Formula & Space group & Case & Method & Remark & Result & observed \\
\hline
1T-platinum disulphide & - & +3% biaxial strain in the (10-10) plane, other dimensions held & GLLB-SC & - & calculated Eg 1.06 eV & unstrained PtS2 (P-3m1): band gap = 0.95 eV (layer-type structure) \\
AlFeSe₃ & Cmc2₁ & - & SevenNet-l3i5 (machine-learned potential) & doubtful: it relaxed to a cell whose proportions differ from the given one's by over 8% & lowest optical-branch frequency at the BZ center (negative for an imaginary mode) 56.64 cm⁻¹ & - \\
BiAgCa₂Se₄ & P2/m & - & r2SCAN meta-GGA & - & hole effective mass (harmonic mean over directions) 0.464 m_e; Voigt–Reuss–Hill shear modulus 26.66 GPa; Young's modulus (Voigt–Reuss–Hill average) 69.01 GPa; νH 0.294; longitudinal acoustic velocity (polycrystalline average) 3.997 km s⁻¹ & - \\
Al₄Co₅Si & P4/mmm & - & DFT-LDA & - & net magnetic moment μ 0.00 Bohr magnetons per atom & - \\
BiSF & Pnma & - & BEEF-vdW & - & heat of formation -1.37 eV per atom & - \\
Al₂Ga₂PAs₃ & P3m1 & - & DFT (PBEsol) & doubtful & effective mass of electrons 0.12 m_e & - \\
Sb2InSn & Cmmm & - & r2SCAN meta-GGA & - & DOS within ~0.4 eV of EF 0.506 states/eV per atom & - \\
V₅Ti & Cmmm & - & WC & - & DOS within ~0.2 eV of EF 1.739 states/eV per atom & - \\
SnGe₃Se₃Te & Amm2 & +1% biaxial strain in the (100) plane & r2SCAN meta-GGA & - & photon energy at which the absorption coefficient reaches 10 μm⁻¹ 0.977 eV; reflectance (589 nm) 64.92 %; 589 nm refractive index 4.834; k at 589 nm 4.592; 193 nm refractive index 1.153; k at 193 nm 1.970 & - \\
C₁₆H₃₀Si₂ & P1̄ & at 1 GPa & rVV10 & without LO-TO splitting & highest phonon wavenumber at q = 0 (without LO–TO splitting) 3057 cm⁻¹ & - \\
wurtzite indium monophosphide & P6₃mc & -1.6% biaxial strain in the (10-10) plane & RS-DDH & - & calculated Eg 1.32 eV & InP (P63mc): band gap = 1.42 eV (nanostructure, 300 K, photoluminescence) \\
ZnCu₂O₃ & P3̄m1 & - & PBEsol+D3 & doubtful: it includes the strain energy of another functional's geometry & heat of formation -0.71 eV per atom & - \\
Mo₃NbSe₅Te₃ & P3m1 & - & HSE06+D3(BJ) & doubtful: it includes the strain energy of another functional's geometry & heat of formation -0.59 eV per atom & - \\
AuPt₂Sr₆ & P3̄1m & +1.2% biaxial strain in the (0001) plane & MS-PBEl & - & calculated Eg 0.00 eV & - \\
Al₄In₂N₃Sb₃ & P3m1 & - & rSCAN & - & DOS within ~0.4 eV of EF 0.327 states/eV per atom & - \\
LiHg2TlSe4 & I-42m & - & DFT (PBEsol) & - & Voigt–Reuss–Hill shear modulus 11.93 GPa; Young's modulus (Voigt–Reuss–Hill average) 32.42 GPa; C11 45.60 GPa; C12 34.03 GPa; C13 33.96 GPa; C33 49.73 GPa & - \\
Pb2FeNbO6 & Fm-3m & - & MS0 & not the ground state & net magnetic moment μ 0.10 Bohr magnetons per atom & - \\
elemental sulfur & P3₂21 & +1.5% biaxial strain in the (11-20) plane & HSE06+D3 & doubtful & effective mass of electrons 0.90 m_e & - \\
Cu2HgGeSe2Te2 & C2 & - & SG4 & doubtful: it includes the strain energy of another functional's geometry & energy relative to the Fmm2 ordering -0.364 meV atom⁻¹ & - \\
GaPbBO₄ & Pnma & - & DFT (PBEsol) & - & effective mass of electrons 0.69 m_e & - \\
Li₂InNaRb₄Te₄ & I4̄2m & - & DFT (PBEsol) & - & heat of formation -0.85 eV per atom & - \\
BaNi2Si & Pmmn & - & TM & - & DOS within ~0.2 eV of EF 0.485 states/eV per atom & - \\
MgSr₃O₄ & Pm3̄m & - & DD-r²SCANH+SOC & - & calculated min. direct gap 4.937 eV & - \\
ZnHgCd₄Te₆ & P3m1 & +1% uniaxial strain along [0001] & PET-OMat-S (machine-learned potential) & - & volume 35.5 Å³/atom & - \\
1T-titanium(IV) selenide & P3̄m1 & +1.5% uniaxial strain along [11-20], other dimensions held & MGGAC & - & DOS within ~0.2 eV of EF 0.121 states/eV per atom & - \\
Ni₂CuTi₅ & P4₂/mmc & - & DFT-LDA & - & calculated Eg 0.00 eV & - \\
PtSn₃S₈ & P3̄m1 & - & rev-vdW-DF2 & - & hole effective mass (harmonic mean over directions) 2.093 m_e & - \\
Cd4HfSiO8 & P2/m & - & MACE-MPA-0 (machine-learned potential) & - & lowest optical-branch frequency at the BZ center (negative for an imaginary mode) -208.5 cm⁻¹ & - \\
Cd5ZnS3Se3 & P3m1 & - & DFT (PBEsol) & - & calculated min. direct gap 0.619 eV & - \\
CoIr₂Zr & P4/mmm & -3.6% biaxial strain in the (100) plane, other dimensions held & DFT-LDA & - & average band velocity magnitude at EF 4.255 10⁵ m/s; total energy per atom referenced to zero strain 81.16 meV atom⁻¹; ⟨σ∥⟩ (tension positive) -28.57 GPa & - \\
AuScPbSe₃ & P2₁/m & - & DFT (PBEsol) & - & volume 23.1 Å³/atom & - \\
PdAuSn6 & R-3 & - & PET-OMat-S (machine-learned potential) & - & Voigt–Reuss–Hill shear modulus 15.60 GPa; Young's modulus (Voigt–Reuss–Hill average) 42.90 GPa; νH 0.375; longitudinal acoustic velocity (polycrystalline average) 3.072 km s⁻¹; transverse sound velocity vt of the polycrystalline aggregate 1.373 km s⁻¹; θD^el 156.7 K & - \\